trigonal HfMoSi2C4 (space group P3m1), +2% biaxial strain in the (0001) plane, other dimensions held
functional: HSE03
energy difference ΔE with respect to the unstrained lattice: 14.14 meV per atom
⟨σ∥⟩ (tension positive): 8.849 GPa

monoclinic Ge2TeS2 (space group Cc)
functional: r2SCAN
Debye temperature from elastic constants: 123.8 K

cubic Y3TiO (space group Pm-3m)
functional: r2SCAN
density of states N(E) averaged over approximately EF ± 0.2 eV: 0.844 states/eV per atom
spin polarization near EF: -18.91 %
largest on-site spin moment: 1.890 Bohr magnetons

cubic CaZrRhAl (space group F-43m)
functional: PET-OMat-S (machine-learned potential)
remark: without LO-TO splitting
highest Γ-point phonon frequency: 291 cm⁻¹

tetragonal Mn4HgSeTe4 (space group I-4)
functional: HSE06
remark: not the ground state
largest on-site spin moment: 4.622 Bohr magnetons

wurtz-stannite Cu2CdSiSe4, -1% uniaxial strain along [100]
functional: LDA+U
calculated band gap: 0.63 eV

In3GaP2Sb2 (space group Pmm2)
functional: PBEsol
remark: without LO-TO splitting
highest Γ-point phonon frequency: 299 cm⁻¹

MgScPt (space group Cmcm), -3% biaxial strain in the (001) plane
functional: PBEsol
lowest Γ-point phonon frequency excluding acoustic modes (imaginary reported as negative): 57.49 cm⁻¹

tetragonal KNiF2Cl2 (space group P4/mmm)
functional: PBEsol
cell volume per atom: 18.1 Å³/atom

tetragonal TaAu2Cu (space group P4/mmm)
functional: PBEsol
calculated band gap: 0.00 eV

orthorhombic Sc4As3S (space group Cmmm)
functional: PBEsol
lowest Γ-point phonon frequency excluding acoustic modes (imaginary reported as negative): 113.0 cm⁻¹

tetragonal ScHfCu4 (space group P4/mmm)
functional: PET-MAD-S 1.6 (machine-learned potential)
bulk modulus K: 117 GPa

GaPO2S2 (space group P1)
functional: SevenNet-0 (machine-learned potential)
remark: without LO-TO splitting
highest Γ-point phonon frequency: 925 cm⁻¹

NiSi (space group Fm-3m)
functional: LDA
cell volume per atom: 12.6 Å³/atom
expt.: NiSi (Pnma): volume 12.09 Å³/atom (diffraction)

tetragonal CaMg2NSb (space group P4/mmm)
functional: SCAN+rVV10
E_form: -0.91 eV atom⁻¹

rhombohedral Mg3ZnO4 (space group R-3m)
functional: PBEsol
lowest Γ-point phonon frequency excluding acoustic modes (imaginary reported as negative): 125.1 cm⁻¹
lattice thermal conductivity at room temperature, averaged over x, y and z: 11.22 W/m-K
lattice thermal conductivity κ⊥ (normal to c) at room temperature: 14.00 W/m-K
phonon thermal conductivity along the c-axis at room temperature: 5.665 W/m-K
κl,avg (300 K, no isotope scattering): 11.69 W/m-K

tetragonal Mn3NiAs (space group P-4m2), on the lattice of Mn3PtAs
functional: r2SCAN
calculated band gap: 0.00 eV

orthorhombic Ag4Al3 (space group Immm), +2% biaxial strain in the (001) plane
functional: r2SCAN
cell volume per atom: 16.8 Å³/atom

tetragonal Cd4ZnS5 (space group I-4m2)
functional: PBEsol
remark: doubtful
low-frequency dielectric constant: 9.8

monoclinic Ba2AuIn3 (space group Cm), at 2 GPa
functional: r2SCAN
density of states N(E) averaged over approximately EF ± 0.2 eV: 0.666 states/eV per atom

tetragonal Rh2ZnAl (space group P4/mmm)
functional: PET-MAD-S 1.6 (machine-learned potential)
bulk modulus K: 181 GPa

cubic Ti5Mo3 (space group Im-3m)
functional: LDA
Hill-averaged Poisson ratio: 0.410
longitudinal sound speed in the polycrystalline material: 5.572 km/s
aggregate shear-wave velocity VS: 2.179 km/s
Debye temperature from elastic constants: 297.5 K

orthorhombic WPt2 (space group Immm), at 12 GPa
functional: v2-sregTM
density of states N(E) averaged over approximately EF ± 0.2 eV: 0.536 states/eV per atom
Fermi velocity averaged over the Fermi surface: 5.817 10⁵ m/s

monoclinic Pt5Ge (space group C2/m)
functional: PBEsol
remark: without LO-TO splitting
highest Γ-point phonon frequency: 241 cm⁻¹

monoclinic KSeO2F (space group P21/m), +1.6% uniaxial strain along [100]
functional: r2SCAN
cell volume per atom: 18.5 Å³/atom

orthorhombic HfZr2Ti3Nb3Ga3 (space group Cmm2)
functional: BEEF-vdW
cell volume per atom: 18.3 Å³/atom

orthorhombic Nb4Au (space group Fmmm)
functional: r2SCAN+SOC
cell volume per atom: 17.7 Å³/atom

Ag2AcLaSe4 (space group P2/m)
functional: PBEsol
E_form: -1.20 eV atom⁻¹

orthorhombic Ge2Sn4SiC (space group Amm2), -1.6% uniaxial strain along [100]
functional: r2SCAN
cell volume per atom: 24.9 Å³/atom

orthorhombic In5P4As (space group Imm2)
functional: r2SCAN
cell volume per atom: 26.3 Å³/atom

tetragonal Co4Zn (space group I4/m), at 16 GPa
functional: r2SCAN
density of states N(E) averaged over approximately EF ± 0.2 eV: 0.688 states/eV per atom
spin polarization near EF: -60.90 %
largest on-site spin moment: 1.787 Bohr magnetons

Sr3Ag2Sn2P4 (space group P-3m1)
functional: PBEsol
density of states N(E) averaged over approximately EF ± 0.4 eV: 0.305 states/eV per atom